Dy₅Tl₄ [No. 193]
functional: DFT (r2SCAN)
E_form: -0.47 eV atom⁻¹

Bi₁₆Sc₁₅InO₄₈ [No. 146]
functional: r2SCANh
E_form: -2.47 eV atom⁻¹

Cu₂InAlS₄ [No. 82]
functional: DFT (r2SCAN)
E_form: -0.80 eV atom⁻¹

ScTiO [No. 129], non-spin-polarized
functional: DFT (r2SCAN)
E_form: -2.10 eV atom⁻¹

BiZr4Te3 [Pmmn]
functional: r2SCAN+rVV10
E_form: -0.90 eV atom⁻¹

Na15CuPt8H16F64 [C2]
functional: DFT (r2SCAN)
E_form: -2.07 eV atom⁻¹

HfRhSn [No. 190]
functional: DFT (r2SCAN)
E_form: -0.78 eV atom⁻¹

Bi2Ru2O7 [Fd-3m], no spin
functional: DFT (r2SCAN)
E_form: -1.21 eV atom⁻¹

ScCo₃Al₂ [No. 164]
functional: DFT (PBEsol)
E_form: -0.54 eV atom⁻¹

monoclinic LiMnO₂ [No. 12]
functional: DFT (r2SCAN)
E_form: -2.19 eV atom⁻¹
observed: LiMnO2 (Pmmn): formation enthalpy = -839.4 kJ/mol (powder, 300 K)

SrPtIn₆ [No. 123]
functional: r2SCAN+rVV10
E_form: -0.47 eV atom⁻¹

Sr₂Ag₂Al [No. 43]
functional: DFT (r2SCAN)
E_form: -0.28 eV atom⁻¹

ErPtSi [No. 62]
functional: DFT (r2SCAN)
E_form: -1.31 eV atom⁻¹

Mg₂In₂Se₄S [No. 164]
functional: r2SCAN+rVV10
E_form: -1.05 eV atom⁻¹

Ca3InN3 [P63/m]
functional: DFT (r2SCAN)
E_form: -0.74 eV atom⁻¹

perovskite GdTiO₃
functional: r2SCAN+U
E_form: -3.55 eV atom⁻¹

Cu₃Au₂ [No. 83]
functional: DFT (r2SCAN)
E_form: -0.04 eV atom⁻¹

Lu₄TiN₅ [No. 71]
functional: DFT (r2SCAN)
E_form: -1.97 eV atom⁻¹

Ir₇Ga [No. 225]
functional: DFT (PBEsol)
E_form: -0.08 eV atom⁻¹

NaLi₂In₆ [No. 71]
functional: DFT (r2SCAN)
E_form: -0.25 eV atom⁻¹

EuErTe₂ [No. 166]
functional: r2SCAN+rVV10
E_form: -1.73 eV atom⁻¹

Sb₄Se₃ [No. 166]
functional: r2SCAN+rVV10
E_form: -0.18 eV atom⁻¹

Mg₄MnPd₁₅ [No. 123]
functional: DFT (r2SCAN)
E_form: -0.44 eV atom⁻¹

Ti₄AlN₂ [No. 63]
functional: DFT (r2SCAN)
E_form: -1.29 eV atom⁻¹

Hf36In18CN18 [Cm], no spin
functional: DFT (r2SCAN)
E_form: -1.11 eV atom⁻¹

CaPrCrO4 [Cmc21]
functional: r2SCAN+rVV10
E_form: -3.19 eV atom⁻¹

LuGa₃Nb₁₂O₃₆ [No. 8]
functional: r2SCANh
E_form: -2.77 eV atom⁻¹

thortveitite-type Mg₂As₂O₇
functional: r2SCAN+rVV10
E_form: -2.09 eV atom⁻¹

rock-salt CaTe [No. 225]
functional: DFT (r2SCAN)
E_form: -1.93 eV atom⁻¹
observed: formation enthalpy = -263.6 kJ/mol (B1, 298.15 K)

TiGe₁₆Si₁₅S₄₈ [No. 1]
functional: r2SCAN+D4
E_form: -0.57 eV atom⁻¹

Li2CuO2 [C2/m]
functional: DFT (r2SCAN)
E_form: -1.52 eV atom⁻¹
observed: Li2CuO2 (Immm): formation enthalpy = -780.6 kJ/mol, or -1.618 eV/atom (powder, 298 K, HCl solution calorimetry at room temperature)

ScCrGe₂ [No. 55]
functional: r2SCAN+rVV10
E_form: -0.54 eV atom⁻¹